Computed values

Crystal & Space group & System & Functional & Remark & Result & lab value \\
\hline
ordered In$_{0.2}$Al$_{0.8}$P & I-4, no. 82 & - & LDA & - & energy of formation -0.53 eV/atom & - \\
CaMgRh$_2$Ge$_2$ & P-3m1, no. 164 & - & PET-OMat-S (machine-learned potential) & - & volume 18.5 Å³/atom & - \\
hcp Ir & P63/mmc & - & vdW-DF-cx & - & lowest optical phonon at the zone centre (negative if imaginary) 123.4 cm⁻¹ & - \\
Cu$_2$CdGeS$_2$Te$_2$ & Fmm2, no. 42 & - & PBEsol & - & lowest optical phonon at the zone centre (negative if imaginary) 42.53 cm⁻¹ & - \\
PrFeSi & P4/nmm, no. 129 & - & PBEsol+SOC & - & calculated band gap 0.00 eV & - \\
Mo$_3$Si$_2$ & P4/mbm, no. 127 & - & PBEsol & - & density of states within about 0.2 eV of the Fermi level 0.605 states/eV per atom & - \\
zinc telluride & P6$_4$22, no. 181 & +1.2% equibiaxial strain in (11-20) & LDA & - & energy relative to the unstrained cell 2.424 meV/atom; mean in-plane stress, positive in tension 1.318 GPa & - \\
ordered CaAs$_{0.25}$P$_{2.75}$ & P1, no. 1 & - & PBEsol & doubtful & mean electronic relative permittivity 12.40; long-wavelength refractive index (mean over directions) 3.521 & - \\
BaMg$_2$P$_2$O$_8$ & R-3, no. 148 & - & PBEsol & - & energy of formation -2.79 eV/atom & - \\
CsRbCa$_2$As$_2$ & P4mm, no. 99 & - & PET-MAD-S 1.6 (machine-learned potential) & - & elastic constant C44 7.55 GPa; Poisson's ratio (Hill average) 0.270; longitudinal speed of sound in a polycrystal 3.350 km/s; transverse speed of sound in a polycrystal 1.881 km/s; elastic Debye temperature 188.6 K & - \\
Ti$_3$NbAl$_4$ & C2/m, no. 12 & - & HISS & - & volume 16.1 Å³/atom & - \\
Au$_2$Cu & Immm, no. 71 & in the unit cell of Au$_2$Ag & PBEsol & - & lowest optical phonon at the zone centre (negative if imaginary) 54.31 cm⁻¹ & - \\
Mg$_3$AgCu$_2$ & P-3m1, no. 164 & - & PET-OMat-S (machine-learned potential) & - & energy of formation -0.13 eV/atom & - \\
Nb$_6$C$_2$ON$_3$ & Cm, no. 8 & - & r2SCAN & - & density 7.557 g/cm³; mean distance to the nearest neighbour 2.088 Å; lattice constant a 10.56 Å; lattice constant b 5.853 Å; lattice constant c 5.208 Å; β of the conventional cell 119.2 ° & - \\
MnFeB$_2$ & Amm2, no. 38 & (001) plane strained biaxially by +4.5%, remaining dimensions unchanged & AM05 & - & net moment 0.81 μB/atom & unstrained MnFeB2 (alloy, Pnma): saturation moment per atom = 0.6816 μB (magnetometry) \\
In$_5$P$_2$Bi$_3$ & I-4m2, no. 119 & - & MACE-MPA-0 (machine-learned potential) & without LO-TO splitting & top optical phonon 253 cm-1 & - \\